First-principles data

* TaAlBa2O6 (Fm-3m, no. 225): PBEsol calculated band-gap energy 3.60 eV
* TaRbSe2 (P-6m2, no. 187): HSE06 calculated band-gap energy 0.96 eV
* CoGaLa2O6 (R-3, no. 148): r²SCAN-L (remark: doubtful: the cell isn't fully relaxed) calculated band-gap energy 1.13 eV
* Sn2Mg2Se3Te (Cm, no. 8): HSE06 calculated band-gap energy 0.74 eV
* eskolaite (Cr2O3): LC-ωPBE (remark: not the ground state) calculated band-gap energy 9.68 eV; vs experiment: band gap = 3.5 eV (eskolaite)
* Ga2Cu4Pt5Ni (C2/m, no. 12): HSEsol calculated band-gap energy 0.00 eV
* TlSbTeO6 (P312, no. 149): LMBJ calculated band-gap energy 2.77 eV
* Ga5Pd (P-62m, no. 189): LDA calculated band-gap energy 0.00 eV; vs experiment: Ga5Pd (I4/mcm): band gap = 0 eV (a metal, no gap)
* NaLaVO4 (P4/nmm): HSE06 (remark: not the ground state) calculated band-gap energy 2.47 eV
* BaScSiF (P4/nmm), +0.75% biaxial strain in the (100) plane: HISS (remark: doubtful: the k-points may have missed a band edge, or a crossing of bands) calculated band-gap energy 1.54 eV
* WGe (P213): HSE12 calculated band-gap energy 0.00 eV
* LiNbO3-type PbNiO3: PBEsol+DMFT calculated band-gap energy 0.00 eV